Within r²SCAN+D4, SiPH6I [R3m] is found to have a volume per atom of 18.4 Å3/atom.
Cd3AsI3 [Pmm2] was studied in r²SCAN+rVV10, where its volume per atom equals 36.4 Å3/atom.
Within r2SCAN, OsIr2Al2Si4 [C2/m] (no spin) is found to have a volume per atom of 14.5 Å3/atom.
Within r2SCAN, Sr3PuN4 [Fmm2] is found to have a volume per atom of 17.5 Å3/atom.
PdTeI [P4_2/mmc] was studied in rev-vdW-DF2, where its volume per atom equals 32.1 Å3/atom.
zircon thorium germanate (no spin) was studied in PBE, where its volume per atom equals 14.7 Å3/atom. As measured, ThGeO4 (I41/amd) has a volume of 14.24 Å³/atom (diffraction).
SrMnGeSi [I-4m2] was studied in r2SCAN, where its volume per atom equals 21.2 Å3/atom.
VO2 [P21/c] was studied in r2SCAN, where its volume per atom equals 9.7 Å3/atom. Experimentally, VO2 (C2/m) has a volume of 11.42 Å³/atom (diffraction).